When InTaO<sub>2</sub> (space group #166) is calculated with PBEsol+SOC, the density of states within about 0.2 eV of the Fermi energy is 0.448 states/eV per atom.

When ZnCu<sub>2</sub>Sc (space group #225) is calculated with r2SCAN+D3(BJ)-ATM+SOC, the formation energy per atom is -0.27 eV per atom.

When Ga<sub>2</sub>InP<sub>3</sub> (space group #119) (biaxially strained by -1.2% in the (001) plane) is calculated with PBEsol (remark: without LO-TO splitting), the highest Γ-point phonon frequency is 364 cm-1.

When NbTa<sub>3</sub>C<sub>2</sub>N<sub>2</sub> (space group #25) is calculated with HSE06 (remark: doubtful: it includes the strain energy of another functional's geometry), the formation energy per atom is -0.77 eV per atom.

We ran r2SCAN+rVV10 on BiPtBaO<sub>6</sub> (space group #149) and found that its atomic volume is 16.2 A^3/atom.

When LuLiSeTe (space group #156) is calculated with PBEsol, the atomic volume is 26.5 A^3/atom.

When AgWTaTi (space group #99) is calculated with vdW-DF2, the ρλ figure of merit for basal-plane transport is 10.18 10⁻¹⁶ Ω m² and the ρ<sub>0</sub> × λ (∥ c) is 8.332 10⁻¹⁶ Ω m².

When CdRbSbF<sub>6</sub> (space group #149) is calculated with PBEsol (remark: doubtful), the average electron effective mass is 1.09 m_e.

When ScRhNiLi (space group F-43m) is calculated with PBEsol, the elastic stiffness c44 is 54.66 GPa, the ν<sub>H</sub> is 0.340, the aggregate compressional wave velocity V<sub>P</sub> is 5.112 km s⁻¹, the polycrystalline transverse sound velocity is 2.515 km s⁻¹ and the Θ<sub>D</sub> (elastic) is 351.6 K.

We ran r2SCAN on PdCu5 (space group Cmmm) and found that its cell parameter a is 3.675 angstrom, its lattice parameter b is 10.81 angstrom, its unit-cell edge length c is 3.646 angstrom, its ρ<sub>calc</sub> is 9.726 g cm⁻³ and its ⟨d<sub>NN</sub>⟩ is 2.533 angstrom.

We ran r2SCAN on Ag<sub>2</sub>CO<sub>3</sub> (space group #11) (biaxially strained by +1.5% in the (010) plane) and found that its cell parameter a is 3.228 angstrom, its lattice parameter b is 9.524 angstrom, its unit-cell edge length c is 4.976 angstrom, its ρ<sub>calc</sub> is 5.997 g cm⁻³, its ⟨d<sub>NN</sub>⟩ is 1.598 angstrom and its smallest first-neighbour distance of oxygen is 1.283 angstrom. Experimentally, Ag2CO3 (P21/m) has a = 4.852, b = 9.553, c = 3.255 Å (diffraction structure refinement, on the paper's own axes). Experimentally, unstrained Ag2CO3 (P21/m) has a density of 6.077 g/cm³ (given as specific gravity).

When NiYO<sub>3</sub> (space group #167) is calculated with PBEsol+SOC, the density of states within about 0.2 eV of the Fermi energy is 0.399 states/eV per atom.